Computed values

| crystal | space group | case | theory | remark | result | experimental value |
|---|---|---|---|---|---|---|
| In2CuAgSe4 | I-4, #82 | - | LDA | - | cell volume per atom 24.7 Å³ per atom | - |
| In2GaSb3 | P3m1 | - | PET-OMat-S (machine-learned potential) | - | cell volume per atom 34.4 Å³ per atom | - |
| 2H-tungsten(IV) selenide | - | - | PBEsol | - | orientationally averaged effective hole mass (harmonic average) 0.823 mₑ | WSe2 (monolayer, P63/mmc): hole mass = 0.45 m_e (monolayer, temperature dependence of Shubnikov-de Haas oscillation amplitude) |
| PbTiN2 | Ima2 | - | PET-OMat-S (machine-learned potential) | - | formation energy from the elements -0.64 eV per atom | - |
| WSSe | - | 2D sheet, bilayer, 180° twist, Se on top of W | PBE+D3(BJ) | - | interlayer binding energy of the bilayer 0.552 J/m2 | - |
| Sn2KCsP2 | P3m1, #156 | 2:2 superlattice | LAK | - | electron band mass 0.17 mₑ | - |
| Hf2LaKO6 | Pmm2, #25 | - | PBEsol | - | density 7.682 g cm⁻³; mean distance to the closest neighbouring atom 2.173 Å; lattice parameter a 4.064 Å; unit-cell edge length b 8.219 Å; cell length c 4.083 Å; mean interatomic distance between hafnium and its 6 nearest neighbouring atoms 2.057 Å | - |
| palladium dichloride | C2/c, #15 | - | LDA | doubtful: it includes the strain energy of another functional's geometry | formation energy from the elements -0.61 eV per atom | PdCl2 (hexagonal): formation enthalpy = -173.2 kJ/mol (298 K) |
| magnesium telluride | Fm-3m, #225 | - | SevenNet-l3i5 (machine-learned potential) | - | cell volume per atom 26.7 Å³ per atom | MgTe (P63mc): volume = 33.00 Å³/atom (diffraction) |
| GeBi2Te4 | - | 2D sheet, 2L, parallel, top-layer Te over bottom-layer Bi | PBE | - | VBM depth below vacuum 4.71 eV | - |
| molybdenum(IV) selenide | - | 2D sheet, two monolayers stacked with a 180° twist, selenium above selenium | PBE+SOC | - | CBM depth below vacuum 3.82 eV | - |
| Ni4Co | I4/m | - | MEAM (force field) | - | Hill-averaged shear modulus GH 92.54 GPa; Hill-averaged Young's modulus 239.6 GPa; C11 296.9 GPa; C12 131.6 GPa; C13 155.0 GPa; C33 269.9 GPa | - |
| ordered In0.5Ga0.5Te | - | 2D sheet, parallel bilayer, Te-on-Te stacking | PBE0+D3(BJ)-ATM | doubtful | CBM depth below vacuum 3.40 eV | - |
| RuTiSr2O6 | P4/mmm, #123 | - | TPSS | doubtful: it includes the strain energy of another functional's geometry | formation energy from the elements -2.52 eV per atom | - |
| fcc La | Fm-3m | - | RPBE | - | cell volume per atom 39.0 Å³ per atom | volume = 37.13 Å³/atom (diffraction) |
| CsLuSe2 | R-3m | - | SevenNet-l3i5 (machine-learned potential) | - | formation energy from the elements -1.70 eV per atom | - |
| platinum(IV) selenide | - | 2D sheet, bilayer, 0° twist, Se over deeper-lying Se | HSE06@PBE | - | CBM depth below vacuum 4.54 eV | - |
| AlInB2N4 | P3m1 | 2 + 2 superlattice | PBEsol | - | calculated E_gap 0.00 eV | - |
| InGaN2 | Pmc21 | - | GFN1-xTB (tight binding) | - | cell volume per atom 14.9 Å³ per atom | - |
| titanium(IV) selenide | - | 2D sheet, parallel bilayer, Se-on-Se stacking | PBE+D3(BJ) | - | calculated E_gap 0.30 eV | - |
| orthorhombic palladium monosilicide | - | - | rSCAN | - | N(E) within ~0.4 eV of EF 0.250 states/eV per atom | - |
| HfGeZr2O8 | P1, #1 | 2:2 superlattice | PBE | - | electron band mass 1.62 mₑ | - |
| Sn4SSeTe2 | Pm, #6 | - | LDA | doubtful | electron band mass 0.21 mₑ | - |
| ScLiSe2 | P-6m2, #187 | - | LDA | doubtful | electron band mass 1.07 mₑ | - |